First-principles data

Task: estimate the vdW-DF-cx result for ScAl<sub>3</sub>O<sub>6</sub> (Cm, #8) (under biaxial strain of +3.6% in the (100) plane).
Answer: m<sub>h</sub>* (harmonic average over directions) 3.680 m_e

Task: estimate the r2SCAN+D4 result for In<sub>2</sub>Ga<sub>2</sub>SSe<sub>3</sub> (P3m1, #156) (-3% strain applied along the [11-20] axis).
Answer: calculated E<sub>gap</sub> 1.0 eV

Q: What does r²SCAN give for Mg2SiO4 (Pbam) (at 7.5 GPa)?
A: The enthalpy difference with respect to the Pnma structure is 100.0 meV atom⁻¹.

Q: What does GGA-PBE give for Ag (silver) (C2/m, #12) (under biaxial strain of -2.4% in the (001) plane)?
A: The electronic density of states near the Fermi level (within about 0.2 eV) is 0.272 states/eV per atom, the average Fermi velocity is 14.01 10⁵ m/s, the total energy per atom referenced to zero strain is 7.062 meV atom⁻¹ and the mean in-plane stress σ<sub>∥</sub> (positive = tensile) is -2.498 GPa.

Task: estimate the HSE06 result for SnGe3 (P-3m1) (+3% biaxial strain in the (0001) plane) (remark: doubtful: the step to a band edge, which was taken from another method's bands, may not hold here).
Answer: calculated E<sub>gap</sub> 0.0 eV

Task: estimate the GGA-PBE result for ordered CoSe<sub>0.5</sub>S<sub>0.5</sub> (P-6m2, #187).
Answer: volume 14 Å³ per atom

Q: What does r²SCAN give for GaAlO<sub>3</sub> (R3c, #161) (+1% biaxial (0001) strain at constant perpendicular cell length)?
A: The effective mass of electrons is 0.35 m_e.

Task: estimate the MACE-MPA-0 (machine-learned potential) result for HfVSn<sub>2</sub>S<sub>8</sub> (C2/m, #12).
Answer: Voigt–Reuss–Hill shear modulus 22.72 GPa and VRH Young's modulus 57.83 GPa

Task: estimate the GGA-PBE result for ZrSi (zirconium monosilicide) (Cmmm, #65) (in the TiSi lattice).
Answer: mean nearest-neighbor separation 2.633 Å and average Zr-site bond length (12 nearest neighbors) 2.754 Å

Task: estimate the MACE-MPA-0 (machine-learned potential) result for B3N2P (Imm2).
Answer: volume 8 Å³ per atom

Task: estimate the r²SCAN result for cubic Laves phase LuAl<sub>2</sub> (Fd-3m, #227) (+1.5% biaxial (001) strain at constant perpendicular cell length).
Answer: electronic density of states near the Fermi level (within about 0.2 eV) 0.542 states/eV per atom

Q: What does r²SCAN give for thortveitite-type indium germanate (P = 1.5 GPa)?
A: The volume is 13 Å³ per atom.
Experimentally, In2Ge2O7 (C2/m) at ambient pressure has a volume of 12.54 Å³/atom (diffraction).

Task: estimate the optB88-vdW result for TaNbMo (P3m1, #156) (in the TaWMo lattice).
Answer: calculated E<sub>gap</sub> 0.0 eV

Task: estimate the LDA result for cubic barium zirconate (Pm-3m, #221).
Answer: calculated smallest valence-to-conduction band gap at the same k-point 3.340 eV
In experiments on BaZrO3 (Pm-3m), the smallest direct gap is 4.89 eV (cubic perovskite, UV-visible transmittance).

Task: estimate the GGA-PBE result for CuGaTi<sub>2</sub>O<sub>6</sub> (P4/mmm, #123).
Answer: lattice parameter a 3.862 Å, lattice parameter c 7.632 Å, density ρ 4.742 g/cm3 and mean nearest-neighbor separation 2.069 Å

Q: What does GGA-PBE give for Sc5Co2C7 (Cmmm)?
A: The lattice parameter a is 7.450 Å, the cell length b is 13.18 Å and the lattice parameter c is 3.287 Å.

Q: What does GGA-PBE give for BaSrPt10 (P6/mmm) (+2% biaxial strain in the (0001) plane)?
A: The electronic density of states near the Fermi level (within about 0.4 eV) is 0.779 states/eV per atom, the total energy per atom referenced to zero strain is 9.785 meV atom⁻¹ and the mean in-plane stress σ<sub>∥</sub> (positive = tensile) is 3.850 GPa.

Task: estimate the LDA result for YPb3 (Pm-3m).
Answer: polycrystalline Poisson's ratio ν (Hill average) 0.394, polycrystalline P-wave velocity 2.716 km/s, transverse elastic wave velocity in the polycrystal 1.136 km/s and θ<sub>D</sub> from elastic constants 127.5 K

Task: estimate the PET-MAD-S 1.6+D3(BJ) (machine-learned potential) result for ordered Zr<sub>0.5</sub>Ti<sub>0.5</sub>O<sub>2</sub> (Cmmm, #65) (+0.75% strain applied along the [001] axis).
Answer: volume 12 Å³ per atom

Task: estimate the GGA-PBEsol result for HfWCo (Fmmm, #69) (under biaxial strain of +0.75% in the (100) plane).
Answer: electronic density of states near the Fermi level (within about 0.2 eV) 0.808 states/eV per atom, total energy per atom referenced to zero strain 2.014 meV atom⁻¹ and mean in-plane stress σ<sub>∥</sub> (positive = tensile) 2.927 GPa

Task: estimate the SevenNet-l3i5 (machine-learned potential) result for HfZr<sub>2</sub>N<sub>3</sub> (P-3m1, #164).
Answer: volume 12 Å³ per atom

Q: What does GGA-PBE give for Mg<sub>2</sub>FeCuSb<sub>2</sub> (Pnma, #62)?
A: The ΔH<sub>f</sub> is -0.1 eV atom⁻¹.

Q: What does HSE06@PBE give for BaPbZr<sub>2</sub>O<sub>6</sub> (Pmm2, #25)?
A: The calculated E<sub>gap</sub> is 4.8 eV.

Task: estimate the Stillinger-Weber (force field) result for Cd<sub>6</sub>S<sub>3</sub>Se<sub>2</sub>Te (Cm, #8).
Answer: Voigt–Reuss–Hill shear modulus 32.69 GPa and VRH Young's modulus 81.83 GPa

Q: What does LDA give for WMo<sub>5</sub> (P4/mmm, #123) (-1.6% strain applied along the [001] axis)?
A: The electronic density of states near the Fermi level (within about 0.2 eV) is 0.571 states/eV per atom, the total energy per atom referenced to zero strain is 5.330 meV atom⁻¹ and the uniaxial stress (tension positive) is -7.084 GPa.

Q: What does GGA-PBEsol give for periclase (magnesium oxide) (under biaxial strain of -1.6% in the (111) plane)?
A: The volume is 9 Å³ per atom.
In the lab, unstrained MgO (Fm-3m) shows a volume of 9.35 Å³/atom (300 K, diffraction).

Q: What does GGA-PBE give for ordered Ta<sub>0.25</sub>Nb<sub>0.75</sub>N (Pm, #6) (-0.5% strain applied along the [010] axis)?
A: The electronic density of states near the Fermi level (within about 0.2 eV) is 0.297 states/eV per atom.

Task: estimate the GGA-PBEsol result for Ni2Cu5 (C2/m) (+3.6% biaxial strain in the (001) plane).
Answer: maximum first-shell bond length around copper 2.630 Å and ε<sub>zz</sub> (z normal to the (001) plane) -4.441 %

Q: What does GFN1-xTB (tight binding) give for ordered Ge<sub>0.25</sub>Si<sub>0.75</sub> (P2/m, #10)?
A: The volume is 23 Å³ per atom.

Q: What does PET-MAD-S 1.6 (machine-learned potential) give for Cs<sub>6</sub>ZnSnS<sub>6</sub> (Cm, #8)?
A: The lowest optical-branch frequency at the BZ center (negative for an imaginary mode) is 34.35 cm⁻¹.

Q: What does GGA-PBE give for PtPdGeSi (P21/m)?
A: The electronic density of states near the Fermi level (within about 0.2 eV) is 0.286 states/eV per atom.

Task: estimate the GGA-PBEsol result for an atomically thin sheet of WTe<sub>2</sub> (tungsten ditelluride).
Answer: electron affinity χ 3.5 eV